DFT results

compound & symmetry & system & expt. & functional & remark & result \\
\hline
TaSi2C3 & P3m1 & - & - & TM & - & calculated bandgap 0.0 eV \\
orthorhombic CsRbLi$_4$BiSb & Pmm2 & at 8 GPa & - & PBEsol+D3(BJ) & - & V/N 22 Å^3/atom \\
rhombohedral Mg$_2$Hg$_2$ZnSe$_5$ & R3m & - & - & PBEsol & without LO-TO splitting & maximum zone-center phonon frequency (no LO-TO splitting) 305 cm⁻¹ \\
tetragonal Pt$_2$AgAu$_5$ & I4/mmm & - & - & HSE06 & - & calculated bandgap 0.0 eV \\
orthorhombic Ag$_2$CdPbSe$_2$Te$_2$ & Fmm2 & - & - & PET-OMAD-S (machine-learned potential) & - & lowest zone-centre optic mode frequency (negative when imaginary) 24.95 cm⁻¹ \\
Al4PAs3 & P3m1 & - & - & PBEsol & - & bulk modulus 76 GPa \\
tetragonal RuCo$_2$Ga$_3$ & P4/mmm & - & - & HSE06 & without LO-TO splitting & maximum zone-center phonon frequency (no LO-TO splitting) 271 cm⁻¹ \\
orthorhombic MgGaPO & Pca2$_1$ & - & - & PBEsol & - & bulk modulus 90 GPa \\
ScAl4Sb5 & I-4 & - & - & LDA & without LO-TO splitting & maximum zone-center phonon frequency (no LO-TO splitting) 307 cm⁻¹ \\
monoclinic Ca$_4$PCl$_5$ & C2/m & -1% uniaxial strain along [100] & - & LDA & - & calculated bandgap 1.8 eV \\
orthorhombic Ba$_3$Sr$_4$O$_7$ & Immm & -3.6% uniaxial strain along [001] & - & HSE06 & - & calculated minimum direct band gap 3.825 eV \\
Ni2AuSn2 & P3m1 & - & - & HSE12 & - & calculated bandgap 0.0 eV \\
monoclinic CsRbBi$_2$S$_4$ & C2 & +1.2% shear strain between [100] and [010] & - & LAK & - & calculated bandgap 2.1 eV \\
AuCuHgGeS4 & I-4 & on the lattice of AuCuHgSiS4 & - & HISS+SOC & - & calculated bandgap 1.3 eV \\
cubic ZrAgCu$_4$ & F$\bar{4}$3m & - & - & PBEsol & - & resistivity ρ at 300 K 33 uOhm cm \\
orthorhombic AuCuSb$_2$ & Amm2 & - & - & r²SCAN+SOC & - & formation energy per atom 0.0 eV/atom \\
rhombohedral BaPbTe$_2$ & R3m & - & - & PET-MAD-S 1.6 (machine-learned potential) & - & lowest zone-centre optic mode frequency (negative when imaginary) 42.48 cm⁻¹ \\
HfAuCu & P4/nmm & on the lattice of HfPdCu & - & HSE06 & - & density of states within about 0.2 eV of the Fermi energy 0.266 states/eV per atom \\
hexagonal lithium peroxide & P6$_3$/mmc & +0.8% biaxial strain in the (10-10) plane & unstrained LiO (P63/mmc): optical gap 3.0 eV (powder, 295 K, UV/Vis diffuse reflectance) & DD-PBE0 & - & calculated minimum direct band gap 5.795 eV \\
hexagonal Nb$_4$AlSiN$_2$ & P$\bar{6}$m2 & - & - & PBEsol & - & resistivity ρ at 300 K 59 uOhm cm \\
AgBa$_2$CuF$_2$Te$_2$ & #115 & pressure: 4 GPa & - & r²SCAN+D3(BJ)-ATM & - & lowest zone-centre optic mode frequency (negative when imaginary) 18.49 cm⁻¹; relative permittivity ε$_r$ (electronic contribution, averaged over directions) 6.132; mean long-wavelength refractive index 2.476 \\
titanite-type CaSi$_2$O$_5$ & - & - & - & r²SCAN & without LO-TO splitting & maximum zone-center phonon frequency (no LO-TO splitting) 1025 cm⁻¹ \\
rhombohedral VRuCoSi$_3$ & R3m & at 6 GPa & - & r²SCAN & - & density of states within about 0.2 eV of the Fermi energy 0.587 states/eV per atom \\
hexagonal germanium ditelluride (GeTe$_2$) & P6$_3$mc & - & - & rVV10 & - & lowest zone-centre optic mode frequency (negative when imaginary) -32.84 cm⁻¹ \\
NaInS2 & R3m & - & - & MS2 & - & electron effective mass 0.54 m₀ \\
orthorhombic PbHgSn$_2$Se$_4$ & Pmmm & - & - & HISS & - & calculated bandgap 0.0 eV \\
HgAsP & P3m1 & - & - & PBEsol & - & formation energy per atom 0.1 eV/atom \\
SnPb3F4Br4 & Cm & +0.8% uniaxial strain along [010] & - & DD-RSH-CAM+SOC & - & calculated minimum direct band gap 3.457 eV \\
tetragonal LaCu$_2$BiO$_2$Se$_2$ & P4mm & - & - & PBEsol & - & formation energy per atom -1.4 eV/atom \\
orthorhombic Gd$_2$Ni$_2$Sn & Immm & - & - & HSE06 & - & calculated bandgap 0.0 eV \\
tetragonal CaRhAl$_5$ & P4/mmm & - & - & SevenNet-l3i5 (machine-learned potential) & - & isotropic shear modulus μ (Hill approximation) 36.37 GPa; Young's modulus (Voigt–Reuss–Hill average) 94.88 GPa; elastic stiffness c11 140.4 GPa; elastic stiffness c12 39.41 GPa; elastic stiffness c13 62.24 GPa; elastic stiffness c33 119.1 GPa \\
monoclinic AgRbBi$_2$S$_4$ & C2 & - & - & PBEsol & - & formation energy per atom -0.4 eV/atom \\